{"formula": "SrGe(BO₃)₂", "sg": "R3̄, rhombohedral", "case": "neutral O vacancy, O-rich", "xc": "r2SCAN", "energy of formation [eV]": 5.67}
{"formula": "ZnSnAs2", "sg": "R3m", "case": "(0001) surface", "xc": "r2SCAN+rVV10", "surface formation energy [J/m2]": 0.46}
{"formula": "cubic Na3PSe4", "sg": "I-43m", "xc": "HSE06", "calculated minimum direct band gap [eV]": 2.09, "calculated fundamental gap including spin–orbit effects [eV]": 2.02}
{"formula": "Ba5Nb4O15", "sg": "P-3m1", "case": "(01-13) surface", "xc": "r2SCAN", "remark": "on (01−13), next to Ba and O", "dissociative adsorption barrier of gas-phase H₂ (r2SCAN) [eV]": 0.409, "r2SCAN H₂* dissociation barrier [eV]": 0.54, "transition-state (TS) energy for H₂ splitting at the r2SCAN level [eV]": 0.41, "r2SCAN dissociative adsorption energy of H₂ (adjacent fragments) [eV]": 0.40}
{"formula": "Ba7In3O2", "sg": "Cmmm", "xc": "r2SCAN", "incompressibility [GPa]": 33}
{"formula": "Y₂NiRh", "sg": "Amm2, orthorhombic", "xc": "r2SCAN", "ΔHf [eV atom⁻¹]": -0.62}
{"formula": "SrO3", "sg": "Aea2", "case": "Na on Sr's site", "xc": "r2SCAN, against HSE06's band edges", "acceptor CTL w.r.t. VBM [eV]": 1.64, "ionisation energy of the defect's deepest level with respect to the closer band edge [eV]": 1.64}
{"formula": "Ge₂ON₂ (110) surface", "sg": "Cmc2₁, orthorhombic", "xc": "r2SCAN", "E_vac − E_VBM [eV]": 6.80}
{"formula": "AgBS₂", "sg": "I4̄2d, tetragonal", "case": "Mg on the B site", "xc": "a hydrogen-like model (on r2SCAN's band mass)", "remark": "a hydrogen-like estimate", "acceptor CTL w.r.t. VBM [eV]": 0.13, "ionisation energy of the defect's deepest level with respect to the closer band edge [eV]": 0.13}
{"formula": "elpasolite Cs₂NaYF₆", "sg": "Fm3̄m, cubic", "xc": "r2SCAN", "incompressibility [GPa]": 38}
{"formula": "Bi₃AlS₆", "sg": "P2₁/m, monoclinic", "xc": "r2SCAN+rVV10", "mass density [g/cm³]": 5.74, "energy relative to competing phases [meV atom⁻¹]": 86, "energy of cohesion [eV atom⁻¹]": 3.55}
{"formula": "KNbO₃", "sg": "Amm2, orthorhombic", "experiment": "density = 4.64 g/cm³ (298 K)", "xc": "HSE06", "calculated minimum direct band gap [eV]": 4.57, "mass density [g/cm³]": 4.61, "energy relative to competing phases [meV atom⁻¹]": -54}
{"formula": "HgSnSe", "sg": "Cmme, orthorhombic", "xc": "HSE06", "calculated energy band gap [eV]": 0.00}
{"formula": "IrNb₁₅N₁₆", "sg": "Cm, monoclinic", "case": "treated as non-magnetic", "xc": "r2SCAN", "average volume per atom [Å³/atom]": 10.7}
{"formula": "TbWO₄Br", "sg": "P1̄, triclinic", "xc": "HSE06", "remark": "4f levels left out", "calculated energy band gap [eV]": 3.68}
{"formula": "NbS₃-I", "experiment": "band gap = 1.0 eV (photoconduction edge)", "xc": "DD-RSH-CAM with spin-orbit coupling", "calculated energy band gap [eV]": 1.10}